Calculated properties

At the HSE level, the (010) La₄N₂O₃ surface (space group C2/m) (7.3 Å thick layer) shows a calculated band-gap energy of 2.26 eV. According to r2SCAN+SOC, the (001) surface of V2MoAu (space group P4/nmm) (12.3 Å film) has a calculated band-gap energy of 0.00 eV. At the HSE level, the (101) surface of Zr5Al3 (space group I4/mcm) (4.8 Å film) shows a calculated band-gap energy of 0.00 eV. According to HSE, IrIn₂BiO₈ (space group Cmmm) (remark: not the ground state) has a calculated band-gap energy of 1.40 eV. At the HLE16 level, the (110) ordered SnS₀.₂Se₀.₈ surface (space group C2/m) (7.9 Å thick layer) shows a calculated band-gap energy of 1.28 eV. According to r²SCAN, the (110) VMnFeAl surface (space group F-43m) (4.0 Å thick layer) (remark: doubtful) has a calculated band-gap energy of 0.00 eV. At the AM05 level, TaPt₂ (space group I4/mmm) shows a calculated band-gap energy of 0.00 eV. At the HSEsol level, the (001) surface of CaIrIn4 (space group Pmma) (14.9 Å film) shows a calculated band-gap energy of 0.00 eV. At the DFT-LDA level, double perovskite Sr₂CoWO₆ (space group I4/m) (remark: not the ground state) shows a calculated band-gap energy of 0.00 eV. At the SOGGA11 level, Ca₃CePd₄ (space group P4/mmm) shows a calculated band-gap energy of 0.00 eV. According to HSE, the (0001) Sr₃As₂ surface (space group P-3m1) (6.7 Å thick layer) has a calculated band-gap energy of 1.58 eV. According to DFT-LDA, a sheet of TlNbOBr4 (space group C2) (2 layers) has a calculated band-gap energy of 1.04 eV. According to GGA-PBEsol, the (10-10) Cd₃S₂Te surface (space group P6₃mc) (7.4 Å thick layer) has a calculated band-gap energy of 0.90 eV. According to HSE06+D3(BJ), a sheet of W4SnS10 (space group Cm) (1 layer) has a calculated band-gap energy of 0.27 eV. According to HSE, the (110) SrAuBi surface (space group F-43m) (7.5 Å thick layer) has a calculated band-gap energy of 0.77 eV. According to HSE, a film with its surfaces parallel to the (010) planes of BeZnS₂ (~7 Å slab cut parallel to {110} of the cubic parent structure, with Se occupying the outermost S sites) has a calculated band-gap energy of 3.73 eV. At the vdW-DF-C09 level, RuB (space group P6₃/mmc) shows a calculated band-gap energy of 0.00 eV. At the HSE level, ordered Hf₀.₄Zr₀.₆C (space group C2/m) shows a calculated band-gap energy of 0.00 eV. At the HSE level, a nanosheet of SnB₂O₃F₂ (space group P31m) (1L) shows a calculated band-gap energy of 5.21 eV. In the lab, bulk SnB2O3F2 (P31m) shows a band gap of 5.1 eV (powder, UV-vis reflectance). At the GGA-PBEsol level, the (110) V₃Ru surface (space group Fm-3m) (10.4 Å thick layer) shows a calculated band-gap energy of 0.00 eV. According to r²SCAN, the (100) CdSn₄Te₅ surface (space group I4/m) (14.8 Å thick layer) has a calculated band-gap energy of 0.00 eV. According to HSE, the (110) Ag₃CuAl₂ surface (space group P4mm) (10.7 Å thick layer) has a calculated band-gap energy of 0.00 eV. According to LAK, Sc₄Pd₄SnPb (space group P4/m) has a calculated band-gap energy of 0.00 eV. According to HSEsol, the (010) VHf₂NbC₄ surface (space group C2/m) (7.9 Å thick layer) has a calculated band-gap energy of 0.00 eV.